{"formula": "Mo-Mn-Pt compound MoMn2Pt", "sg": "No. 123", "xc": "PBEsol", "E_form [eV/atom]": -0.13}
{"formula": "rubidium lithium zirconium fluoride (RbLiZrF6)", "sg": "No. 149", "xc": "PET-MAD-S 1.6 (machine-learned potential)", "polycrystalline shear modulus in the Voigt-Reuss-Hill approximation [GPa]": 12.96, "Young's modulus (Voigt–Reuss–Hill average) [GPa]": 33.74, "elastic constant C11 [GPa]": 50.72, "elastic constant C12 [GPa]": 22.75, "elastic constant C13 [GPa]": 17.26, "elastic constant C33 [GPa]": 41.66}
{"formula": "Ba-Mg-Ga compound BaMgGa3", "sg": "No. 22", "xc": "HSEsol", "density of states within about 0.4 eV of the Fermi energy [states/eV per atom]": 0.296}
{"formula": "SrPdIn", "sg": "C2/m", "xc": "PBEsol", "speed of sound (longitudinal, polycrystalline) [km/s]": 3.320, "transverse sound velocity vt of the polycrystalline aggregate [km/s]": 1.605, "Debye temperature (elastic) [K]": 184.0}
{"formula": "Al3 B2 Ga1 P6", "sg": "No. 156", "case": "in the unit cell of GaAl3B2As6", "xc": "r2SCAN0", "calculated Eg (direct) [eV]": 2.296}
{"formula": "magnesium palladium antimonide (Mg2Pd3Sb)", "sg": "No. 164", "case": "-2.4% (0001) biaxial strain", "xc": "PET-MAD-S 1.6 (machine-learned potential)", "volume per atom [Å3/atom]": 16.2}
{"formula": "W-Nb compound W3Nb", "sg": "No. 40", "xc": "r2SCAN", "volume per atom [Å3/atom]": 16.6}
{"formula": "V-Pd compound VPd2", "sg": "No. 71", "case": "-0.8% [001] uniaxial strain", "expt.": "unstrained VPd2 (Immm): volume = 14.18 Å³/atom (diffraction)", "xc": "HSE12s", "volume per atom [Å3/atom]": 13.9}
{"formula": "As1 Li1 S1 Se1", "sg": "No. 6", "xc": "WC", "remark": "doubtful: it includes the strain energy of another functional's geometry", "E_form [eV/atom]": -0.63}
{"formula": "delafossite silver indium oxide", "xc": "MACE-MPA-0 (machine-learned potential)", "lowest zone-center optical phonon frequency (negative if imaginary) [cm⁻¹]": 74.25}
{"formula": "P1 S3 Tl1", "sg": "No. 71", "xc": "PBEsol", "bulk elastic modulus [GPa]": 18}
{"formula": "Zn-Ag compound ZnAg3", "sg": "No. 221", "xc": "PBEsol", "remark": "without LO-TO splitting", "highest optical phonon frequency at Γ [cm⁻¹]": 179}
{"formula": "RuAgO4", "sg": "I-4", "xc": "PBEsol", "magnetic moment per atom [μB/atom]": 0.09}
{"formula": "In1 O1 Se2 Y1", "sg": "No. 129", "xc": "r2SCAN", "remark": "doubtful", "harmonic mean of the directional hole effective masses [m_e]": 0.565}
{"formula": "BSiAsN4", "sg": "R3", "xc": "MS0", "harmonic mean of the directional hole effective masses [m_e]": 1.321}
{"formula": "vanadium zinc bromide (VZnBr4)", "sg": "No. 12", "xc": "rVV10", "remark": "not the ground state", "calculated band gap Eg [eV]": 0.45}
{"formula": "chromium nitride (Cr3N2)", "sg": "No. 166", "case": "uniaxial [1-100] strain of -2.4%, laterally clamped", "xc": "PBEsol", "lowest zone-center optical phonon frequency (negative if imaginary) [cm⁻¹]": 183.4}
{"formula": "silver bismuth selenide (Ag3BiSe4)", "sg": "No. 215", "xc": "r2SCAN", "D_calc [g/cc]": 6.233, "average nearest-neighbor distance ⟨dNN⟩ [angstrom]": 2.625, "unit-cell edge length a [angstrom]": 6.092, "Bi-site bond length averaged over the 4 nearest neighbours [angstrom]": 2.724}
{"formula": "Ti-Au compound TiAu4", "sg": "No. 87", "case": "+1.5% [100] uniaxial strain", "xc": "EAM (force field)", "remark": "without LO-TO splitting", "highest optical phonon frequency at Γ [cm⁻¹]": 188}
{"formula": "Ta-Nb-V compound Ta4Nb3V", "sg": "No. 123", "xc": "PET-OMat-S (machine-learned potential)", "lowest zone-center optical phonon frequency (negative if imaginary) [cm⁻¹]": 29.25}
{"formula": "iron cobalt germanide (FeCo2Ge)", "sg": "No. 123", "xc": "PBEsol", "density of states within about 0.4 eV of the Fermi energy [states/eV per atom]": 0.891, "spin polarisation near the Fermi level [%]": -56.59, "highest phonon frequency at q = 0 for the cell used in the calculation [cm⁻¹]": 296.9, "largest atomic spin magnetic moment [Bohr magnetons]": 2.744}
{"formula": "TaZnGaMg", "sg": "I-4m2", "xc": "HSE06", "calculated band gap Eg [eV]": 0.00}
{"formula": "indium gallium arsenide (InGa5As6)", "sg": "No. 156", "xc": "HSE06", "effective mass of electrons [m_e]": 0.06}
{"formula": "gray elemental selenium", "case": "+0.75% [1-100] uniaxial strain", "expt.": "unstrained Se (P3221): volume = 27.10 Å³/atom (diffraction)", "xc": "r2SCAN+rVV10", "remark": "doubtful: it relaxed to a cell whose proportions differ from the given one's by over 8%", "volume per atom [Å3/atom]": 26.9}
{"formula": "Bi3 O2 S3", "sg": "No. 139", "case": "-1.5% [100] uniaxial strain", "xc": "rVV10", "remark": "without LO-TO splitting", "highest optical phonon frequency at Γ [cm⁻¹]": 491}
{"formula": "Ti-Pt-Au compound Ti6PtAu", "sg": "No. 200", "case": "in the unit cell of Ti6PtIn", "xc": "WC", "density of states within about 0.2 eV of the Fermi energy [states/eV per atom]": 1.223}
{"formula": "germanium ditelluride (GeTe2)", "sg": "No. 164", "xc": "WC", "lowest zone-center optical phonon frequency (negative if imaginary) [cm⁻¹]": 104.6}
{"formula": "Zr-Zn-In compound Zr4Zn3In", "sg": "No. 123", "xc": "PBEsol", "remark": "without LO-TO splitting", "highest optical phonon frequency at Γ [cm⁻¹]": 245}
{"formula": "TiNi5", "sg": "Cmmm", "case": "-2% uniaxial strain along [001]", "xc": "r2SCAN", "d_max from Ni to its first coordination shell [angstrom]": 2.541, "average transverse strain [%]": 0.792}
{"formula": "Si7 Sn1", "sg": "No. 121", "xc": "r2SCAN", "volume per atom [Å3/atom]": 21.6}
{"formula": "Y-Ni-Ga compound Y2Ni2Ga", "sg": "No. 71", "xc": "HISS", "calculated band gap Eg [eV]": 0.00}
{"formula": "CdSbO2F", "sg": "P21/m", "xc": "HLE17", "calculated band gap Eg [eV]": 3.18}